DFT results

| crystal | space group | case | method | result | measured |
|---|---|---|---|---|---|
| HfZrSi<sub>2</sub> | Pmn2<sub>1</sub> | - | r2SCAN | ρ<sub>calc</sub> 7.835 g/cm³; ⟨d<sub>NN</sub>⟩ 2.588 Å; lattice parameter a 3.782 Å; unit-cell parameter b 6.934 Å; unit cell dimension c 5.268 Å; average distance between Hf and its 7 nearest neighbours 2.756 Å | - |
| CoTiGe | Pnma | - | r2SCAN | ρ<sub>calc</sub> 7.317 g/cm³; ⟨d<sub>NN</sub>⟩ 2.437 Å; lattice parameter a 6.202 Å; unit-cell parameter b 3.779 Å; unit cell dimension c 6.950 Å; average distance between Ge and its 9 nearest neighbours 2.522 Å | - |
| MgZnSi | P42/mmc | 1 + 1 superlattice | PBEsol | ρ<sub>calc</sub> 3.486 g/cm³; ⟨d<sub>NN</sub>⟩ 2.632 Å; lattice parameter a 4.252 Å; unit cell dimension c 6.207 Å; average distance between Mg and its 4 nearest neighbours 2.632 Å; average distance between Zn and its 4 nearest neighbours 2.632 Å | - |
| YTaN2 | P63/mmc | - | r2SCAN | ρ<sub>calc</sub> 10.23 g/cm³; ⟨d<sub>NN</sub>⟩ 2.272 Å; lattice parameter a 3.175 Å; unit cell dimension c 11.07 Å; average distance between Y and its 6 nearest neighbours 2.351 Å | - |
| SnMg<sub>2</sub>SrGe | P4/mmm | 2:2 superlattice | r2SCAN | ρ<sub>calc</sub> 4.244 g/cm³; ⟨d<sub>NN</sub>⟩ 2.908 Å; lattice parameter a 4.626 Å; unit cell dimension c 11.98 Å; average distance between Sn and its 5 nearest neighbours 2.893 Å; average distance between Ge and its 5 nearest neighbours 2.728 Å | - |
| copper germanium sulphide (Cu<sub>2</sub>GeS<sub>3</sub>) | Imm2 | - | r2SCAN | ρ<sub>calc</sub> 4.477 g/cm³; ⟨d<sub>NN</sub>⟩ 2.246 Å; lattice parameter a 3.747 Å; unit-cell parameter b 11.10 Å; unit cell dimension c 5.277 Å; average distance between S and its 4 nearest neighbours 2.283 Å | Cu2GeS3 (β, cubic, F-43m): density 4.45 g/cm³ (experimental) |
| Y<sub>6</sub>AlMgC<sub>2</sub> | P4/mmm | 1:1 superlattice | r2SCAN | ρ<sub>calc</sub> 4.188 g/cm³; ⟨d<sub>NN</sub>⟩ 2.666 Å; lattice parameter a 4.923 Å; unit cell dimension c 9.958 Å; average distance between Mg and its 12 nearest neighbours 3.539 Å; average distance between Al and its 12 nearest neighbours 3.450 Å | - |
| Pb<sub>2</sub>AuPdY<sub>4</sub> | Pm | 1:1 superlattice | r2SCAN | ρ<sub>calc</sub> 8.500 g/cm³; ⟨d<sub>NN</sub>⟩ 3.002 Å; lattice parameter a 6.130 Å; unit-cell parameter b 4.487 Å; unit cell dimension c 8.144 Å; β angle of the conventional unit cell 110.6 ° | - |
| triiron nitride (Fe<sub>3</sub>N) | P6<sub>3</sub>22 | - | PBEsol | ρ<sub>calc</sub> 7.788 g/cm³; ⟨d<sub>NN</sub>⟩ 1.877 Å; lattice parameter a 4.579 Å; unit cell dimension c 4.264 Å; average distance between Fe and its 2 nearest neighbours 1.877 Å | density 7.353 g/cm³ (X-ray density), a = 4.693, c = 4.371 Å (ε) |
| AIS (AgInS<sub>2</sub>) | R-3m | - | PBEsol | ρ<sub>calc</sub> 6.215 g/cm³; ⟨d<sub>NN</sub>⟩ 2.661 Å; lattice parameter a 3.761 Å; unit cell dimension c 18.77 Å; average distance between S and its 6 nearest neighbours 2.676 Å | a = 3.772, c = 19.349 Å (293 K, synchrotron powder X-ray diffraction); AgInS2 (chalcopyrite, I-42d): density 5 g/cm³ (low-temperature form) |
| GeInBiSe | P3m1 | - | HSE06+D3 | ρ<sub>calc</sub> 6.429 g/cm³; ⟨d<sub>NN</sub>⟩ 2.652 Å; lattice parameter a 4.160 Å; unit cell dimension c 8.193 Å; average distance between In and its 4 nearest neighbours 2.658 Å | - |
| HgAuCsSe<sub>2</sub> | Cmme | - | HSE06 | ρ<sub>calc</sub> 6.891 g/cm³; ⟨d<sub>NN</sub>⟩ 2.751 Å; lattice parameter a 7.070 Å; unit-cell parameter b 14.12 Å; unit cell dimension c 6.647 Å; average distance between Se and its 3 nearest neighbours 2.623 Å | - |
| AlRbAs | C2/m | - | HSE06 | ρ<sub>calc</sub> 3.707 g/cm³; ⟨d<sub>NN</sub>⟩ 2.779 Å; lattice parameter a 10.90 Å; unit-cell parameter b 4.097 Å; unit cell dimension c 8.643 Å; β angle of the conventional unit cell 119.6 ° | - |
| Ni<sub>2</sub>Mn<sub>2</sub>Pt | P4/n | 2:2 superlattice | r2SCAN | ρ<sub>calc</sub> 12.25 g/cm³; ⟨d<sub>NN</sub>⟩ 2.428 Å; lattice parameter a 5.652 Å; unit cell dimension c 7.171 Å; average distance between Ni and its 12 nearest neighbours 2.543 Å; average distance between Mn and its 12 nearest neighbours 2.510 Å | - |
| SrIrRhB2 | F222 | 1 + 1 superlattice | r2SCAN | ρ<sub>calc</sub> 8.800 g/cm³; ⟨d<sub>NN</sub>⟩ 2.299 Å; lattice parameter a 6.060 Å; unit-cell parameter b 9.430 Å; unit cell dimension c 10.68 Å; average distance between Ir and its 4 nearest neighbours 2.114 Å | - |
| Ba2CaMgPb2 | P21/c | 2 + 2 superlattice | r2SCAN | ρ<sub>calc</sub> 5.755 g/cm³; ⟨d<sub>NN</sub>⟩ 3.265 Å; lattice parameter a 10.50 Å; unit-cell parameter b 9.468 Å; unit cell dimension c 8.747 Å; β angle of the conventional unit cell 90.24 ° | - |